Computed values

CoHg5O6 [P3m1, trigonal] / LAK / DOS near E_F (about ±0.4 eV): 0.196 states/eV per atom / spin polarisation near the Fermi level: -69.18 % / highest spin magnetic moment among all atomic sites: 2.740 μB
SiGe5N8 [Pm, monoclinic], biaxially strained by +1.5% in the (010) plane / DFT-r2SCAN / volume: 12 Å³/atom
β-Si3N4 [P63/m], -0.8% biaxial strain in the (10-10) plane / HSE06@PBE / calculated E_g (direct): 6.148 eV [lab value: unstrained Si3N4 (Fd-3m): band gap 4.85 eV (powder, soft X-ray emission and absorption)]
ScTiIr4 [F-43m, cubic] / DFT-PBEsol / DOS near E_F (about ±0.2 eV): 0.812 states/eV per atom
Pb3Se2Te [P-3m1, trigonal], biaxially strained by +1.5% in the (0001) plane / DFT-PBEsol (remark: without LO-TO splitting) / ω_max(Γ): 138 cm^-1
MgZrO3 [P4mm], on the lattice of MgTiO3 / GW (G₀W₀@LDA) / calculated band gap: 3.5 eV
In3GaN4 [Cm, monoclinic] / MACE-MPA-0 (machine-learned potential) / formation energy from the elements: -0.1 eV/atom
Be2YN2Cl [P-6m2], -1.6% biaxial strain in the (0001) plane / DFT-PBEsol / calculated band gap: 0.7 eV